DFT results

Measurements on B6P (R-3m) find a = 5.992, c = 11.861 Å (rhombohedral, ceramic, hexagonal setting, powder X-ray diffraction) and a density of 2.599 g/cm³ (boron carbide type, 300 K, pycnometric). According to PBEsol, B$_6$P (space group R$\bar{3}$m, rhombohedral) has a lattice constant a of 5.971 Å, a lattice constant c of 11.79 Å, a density of 2.622 g/cm³, a mean distance to the nearest neighbour of 1.762 Å and a mean distance from P to its 3 nearest neighbours of 1.909 Å.
According to PBEsol, IrNiSi$_2$ (space group Pmm2, orthorhombic) has a lattice constant a of 2.906 Å, a lattice constant b of 3.470 Å and a lattice constant c of 4.933 Å.
At the PBE level, Hf$_3$ZrTi$_2$N$_6$ (space group Pm, monoclinic) shows a lattice constant a of 5.466 Å, a lattice constant b of 3.161 Å and a lattice constant c of 7.729 Å.
According to PBEsol, TiTaO$_4$ (space group Cmmm, orthorhombic) (biaxial ε$_∥$ = -1% on (100) ≡ {110}_tet) has a lattice constant a of 6.642 Å, a lattice constant b of 6.680 Å and a lattice constant c of 2.954 Å.
At the r2SCAN+D3(BJ) level, TiMoS4 (space group P-6m2) shows a lattice constant a of 3.244 Å and a lattice constant c of 12.16 Å.
At the PBE level, a Bi$_{\mathrm{Te}}$ center in zinc-blende HgTe (doped with 25% bismuth) shows a lattice constant a of 6.693 Å, a mean distance from the doped site to its 4 nearest neighbours of 2.884 Å and a change in volume per atom of 1.613 %.
At the PBEsol level, a Ge$_{\mathrm{Ga}}$ center in ordered Cd$_{0.5}$Zn$_{0.5}$Ga$_2$O$_4$ (space group F$\bar{4}$3m, cubic) (sublattice concentration 1/8) shows a lattice constant a of 8.542 Å, a mean distance from the doped site to its 6 nearest neighbours of 1.954 Å and a change in volume per atom of 1.402 %.
At the PBE level, a Zn$_{\mathrm{Ga}}$ center (site 2 of 2) in InGa$_2$Al$_3$N$_6$ (space group Cm, monoclinic) (sublattice concentration 1/6) shows a lattice constant a of 11.91 Å, a lattice constant b of 3.217 Å, a lattice constant c of 7.711 Å, a mean distance from the doped site to its 4 nearest neighbours of 2.038 Å and a change in volume per atom of 0.256 %.
According to PBE, a Ga$_{\mathrm{Fe}}$ center in V$_6$FeNi (space group Pm$\bar{3}$, cubic) (sublattice concentration 1/4) has a lattice constant a of 4.676 Å, a mean distance from the doped site to its 12 nearest neighbours of 2.661 Å and a change in volume per atom of 1.190 %.
At the PBE level, Zn substituting for Al in zinc-blende AlAs (space group F-43m) (12.5% Zn) shows a lattice constant a of 5.732 Å, a mean distance from the doped site to its 4 nearest neighbours of 2.470 Å and a change in volume per atom of -0.229 %.
At the PBEsol level, MnZnO2 (space group P-6m2) (remark: not the ground state) shows a lattice constant a of 3.567 Å, a lattice constant c of 4.350 Å, a density of 5.276 g/cm³, a mean distance to the nearest neighbour of 2.060 Å and a shortest distance between two atoms of 2.060 Å.
According to PBE, ScAlAs$_2$ (space group R$\bar{3}$m, rhombohedral) has a lattice constant a of 3.806 Å and a lattice constant c of 18.83 Å.
According to PBE, a Ga$_{\mathrm{Ge}}$ center in ordered Ge$_{0.125}$Si$_{0.875}$ (space group P$\bar{4}$3m, cubic) (doped with 12.5% gallium) has a lattice constant a of 5.502 Å, a mean distance from the doped site to its 4 nearest neighbours of 2.399 Å and a change in volume per atom of 0.036 %.
According to PBE, Na$_2$ZnS$_2$ (space group Ibam, orthorhombic) has a lattice constant a of 6.459 Å, a lattice constant b of 11.17 Å and a lattice constant c of 5.961 Å.
At the PBEsol level, In$_2$GaP$_3$ (space group P3m1, trigonal) shows a lattice constant a of 4.053 Å, a lattice constant c of 9.958 Å, a density of 4.599 g/cm³, a mean distance to the nearest neighbour of 2.447 Å and a shortest distance between two atoms of 2.351 Å.
According to PBE, a C$_{\mathrm{N}}$ center (site 2 of 2) in δ-MoN (space group P6$_3$mc, hexagonal) (sublattice concentration 1/16) has a lattice constant a of 5.752 Å, a lattice constant c of 5.663 Å, a mean distance from the doped site to its 6 nearest neighbours of 2.166 Å and a change in volume per atom of 0.178 %.
According to PBEsol, In2Al3As4Sb (space group R3m) has a lattice constant a of 4.202 Å and a lattice constant c of 51.38 Å.
At the r2SCAN level, an As$_{\mathrm{Si}}$ center in Ta$_2$Si (space group I4/mcm, tetragonal) (doped with 12.5% arsenic) shows a lattice constant a of 6.163 Å, a lattice constant c of 5.082 Å, a mean distance from the doped site to its 10 nearest neighbours of 2.644 Å and a change in volume per atom of 0.487 %.
At the PBEsol level, ordered In$_{0.6}$Al$_{0.4}$P$_{0.6}$As$_{0.4}$ (space group R3m, rhombohedral) shows a lattice constant a of 4.092 Å, a lattice constant c of 50.31 Å, a density of 4.378 g/cm³, a mean distance to the nearest neighbour of 2.471 Å and a shortest distance between two atoms of 2.358 Å.
At the PBE+D3(BJ) level, Sn2S3Te (space group P3m1) shows a lattice constant a of 3.746 Å and a lattice constant c of 12.11 Å.
At the PBEsol level, a N$_{\mathrm{O}}$ center (next to 2 Ti) in BaPbTi$_2$O$_6$ (space group I4mm, tetragonal) (sublattice concentration 1/24) shows a lattice constant a of 5.539 Å, a lattice constant c of 8.286 Å, a mean distance from the doped site to its 2 nearest neighbours of 2.007 Å and a change in volume per atom of 0.840 %.
As measured, ZrO2 (P21/c) has a = 5.151, b = 5.212, c = 5.317 Å (high-resolution neutron powder diffraction, on the paper's own axes) and a density of 5850 kg/m³ (monoclinic baddeleyite, 298 K). At the PBEsol level, monoclinic ZrO2 (space group P21/c) shows a lattice constant a of 5.116 Å, a lattice constant b of 5.200 Å, a lattice constant c of 5.284 Å, a density of 5.905 g/cm³, a mean distance to the nearest neighbour of 2.078 Å and a β of the conventional cell of 99.59 °.
According to PBEsol, an Ag$_{\mathrm{Au}}$ center (next to 5 In and 3 Sb) in Au$_2$In$_3$Sb (space group R3m, rhombohedral) (sublattice concentration 1/8) has a lattice constant a of 4.646 Å, a lattice constant c of 23.06 Å, a mean distance from the doped site to its 8 nearest neighbours of 2.876 Å and a change in volume per atom of 0.140 %.
In the lab, Ge (Fd-3m) shows a = 5.65 Å (diamond, 290 K) and a density of 5.3 g/cm³. At the PBEsol level, diamond-cubic Ge (space group Fd-3m) shows a lattice constant a of 5.671 Å, a density of 5.289 g/cm³, a mean distance to the nearest neighbour of 2.456 Å and a shortest distance between two atoms other than H of 2.456 Å.